LiNbS2 (space group P3m1)
functional: PBEsol
density of states within about 0.4 eV of the Fermi level: 0.335 states/eV per atom
energy relative to the P63/mmc order: 222.1 meV/atom

brunogeierite (Fe2GeO4), with the lattice vectors of Co2GeO4
functional: PBEsol
net magnetic moment: 1.14 μB per atom

Cr2ZrTiN4 (space group Pmm2, no. 25), +1.5% [010] uniaxial strain
functional: PBE
net magnetic moment: 0.55 μB per atom

BiSbSe2Te (space group R3m, no. 160)
functional: vdW-DF-cx
remark: doubtful: it includes the strain energy of another functional's geometry
formation energy: -0.24 eV per atom

InAlN2 (space group R3m), at 1 GPa
functional: HSE06@PBE
calculated band gap: 1.92 eV
observed: Al0.5In0.5N (alloy, wurtzite, P63mc): optical gap = 2.56 eV (film, sputtered on sapphire, degenerate n-type 10^20-10^21 cm-3, Burstein-Moss shifted)

SrCaTiSnO6 (space group Pmmm), at 2.5 GPa
functional: r2SCAN
remark: doubtful
mean electron effective mass: 1.82 electron masses

WMoS4, atomically thin sheet
functional: LDA
ionization potential: 6.06 eV

trigonal Te (space group P3121), -0.75% biaxial strain in the (10-10) plane
functional: HSE06+D3(BJ)
calculated smallest direct gap: 0.688 eV
observed: unstrained Te (P3121): band gap = 0.34 eV (bulk)

Mn2Rh7Cu19 (space group P4/mmm, no. 123)
functional: PBE
lattice constant a: 3.690 Å
lattice constant c: 26.23 Å

Se (space group Pm-3m, no. 221)
functional: PET-MAD-S 1.6 (machine-learned potential)
remark: doubtful: it includes the strain energy of another functional's geometry
energy relative to the P3121 structure: 203.0 meV/atom

TiNb3Ru4 (space group Cmmm, no. 65), +2% [100] uniaxial strain
functional: PBE
lattice constant a: 6.813 Å
lattice constant b: 12.05 Å
lattice constant c: 3.051 Å
density: 9.687 g/cm³
mean distance to the nearest neighbour: 2.688 Å
shortest distance from Nb to its first shell of neighbours: 2.751 Å

Hf3ZrS8 (space group P-42m)
functional: HSE06@PBE
calculated smallest direct gap: 1.936 eV

W3S4Se2, atomically thin sheet
functional: WC
calculated band gap: 1.71 eV

Au3Cu3Sn5Bi (space group P3m1, no. 156)
functional: LAK
remark: doubtful: it includes the strain energy of another functional's geometry
formation energy: 0.10 eV per atom

Ti7C3N4 (space group R3m, no. 160), biaxial ε∥ = +0.75%, (11-20) plane
functional: r2SCAN
strain normal to the (11-20) plane: -0.397 %

GaAl2Sb3 (space group Cmcm, no. 63)
functional: PET-OMat-S (machine-learned potential)
volume: 29.0 Å³ per atom

rock-salt TiC
functional: PBE
density of states within about 0.2 eV of the Fermi level: 0.150 states/eV per atom
shear modulus (Hill average): 179.8 GPa
Young's modulus (Hill average): 435.1 GPa
elastic constant C11: 513.0 GPa
elastic constant C12: 118.5 GPa
elastic constant C44: 169.0 GPa
observed: shear modulus = 186 GPa (single crystal, 298 K, carbon-deficient, C/Ti 0.91), Young's modulus = 430 GPa (whisker), C11 = 500 GPa (NaCl structure), C12 = 113 GPa, C44 = 175 GPa

Zn2Hg2S3Se (space group R3m, no. 160)
functional: PBE
remark: doubtful: the gap is so narrow that the bands may be inverted
mean electron effective mass: 0.04 electron masses

TaNbO5 (space group Pmn21, no. 31)
functional: RPBE
remark: doubtful: it includes the strain energy of another functional's geometry
formation energy: -2.60 eV per atom

AlB3N4 (space group R3m), at 4.5 GPa
functional: PBE
remark: without LO-TO splitting
highest zone-center phonon frequency: 1218 cm⁻¹

SnSi5Ge6 (space group C2, no. 5), biaxial ε∥ = +2%, (010) plane
functional: PBEsol
energy relative to the unstrained cell: 7.262 meV/atom
mean in-plane stress, positive in tension: 2.542 GPa

FeNi3B2 (space group Fmm2, no. 42)
functional: SevenNet-l3i5 (machine-learned potential)
volume: 8.7 Å³ per atom

VWN2 (space group Amm2, no. 38)
functional: PBEsol
longest distance from N to its first shell of neighbours: 2.143 Å

Ir2Pd (space group I4/mmm, no. 139), -1.5% [001] uniaxial strain
functional: PBE
lattice constant a: 2.768 Å
lattice constant c: 11.51 Å
density: 18.48 g/cm³
mean distance to the nearest neighbour: 2.692 Å
shortest distance from Ir to its first shell of neighbours: 2.654 Å
longest distance from Ir to its first shell of neighbours: 2.786 Å

GeTi2O6 (space group C2, no. 5)
functional: PBE
volume: 18.2 Å³ per atom

PtSi (space group Fm-3m)
functional: PET-MAD-S 1.6 (machine-learned potential)
volume: 15.8 Å³ per atom
observed: PtSi (Pnma): volume = 14.95 Å³/atom (diffraction)

Cr2AsBr2I (space group Pmm2)
functional: LDA
net magnetic moment: 1.00 μB per atom

Ba2ZrSnO6 (space group Fm-3m, no. 225)
functional: LDA (VWN)
calculated band gap: 3.99 eV
observed: BaZr0.5Sn0.5O3 (alloy, Pm-3m): band gap = 4.2 eV (UV-vis diffuse reflectance at room temperature)

WMoN2 (space group P-3m1, no. 164)
functional: r2SCAN
density of states within about 0.2 eV of the Fermi level: 0.432 states/eV per atom
mean Fermi velocity: 7.464 10⁵ m/s

BeZnSe2 (space group I-42d, no. 122)
functional: TASK
hole mass (harmonic mean over directions): 0.387 m_e

BaK2S2 (space group P-3m1, no. 164)
functional: PBE+D3(BJ)
bulk modulus: 28 GPa

InNbS4 (space group R-3m, no. 166), at a pressure of 10 GPa
functional: PBEsol
volume: 17.9 Å³ per atom